indium monobismuthide (InBi) (space group P4/nmm, #129), (100)-oriented surface, d_slab = 14.7 Å | GGA-PBE | computed energy gap 0.00 eV
GeSi5(100) surface (space group I-4m2, #119), hydrogen-terminated film, 7.8 Å thick | GGA-PBEsol | distance between the slab's top and bottom atomic planes, not counting H 5.810 Å | d_min (non-H atoms only) 2.346 Å
arsenious sulfide (As2S3) (space group P-1, #2) | PBE+D3(BJ) | unit-cell edge length a 5.820 Å | length of lattice vector b 8.501 Å | lattice parameter c 9.935 Å | calculated density 3.459 g cm⁻³ | mean nearest-neighbor separation 2.288 Å | mean layer spacing 4.774 Å [measured: a = 5.758, b = 8.717, c = 10.268 Å (single crystal, single-crystal X-ray diffraction, on the paper's own axes); As2S3 (auripigment (orpiment), P21/c): density = 3.49 g/cm³]
tetragonal SrTiO3 (space group I4/mcm), neutral O vacancy (6-fold site), 40-atom cell, from the pure elements | SevenNet-0 (machine-learned potential) | ΔEf 4.86 eV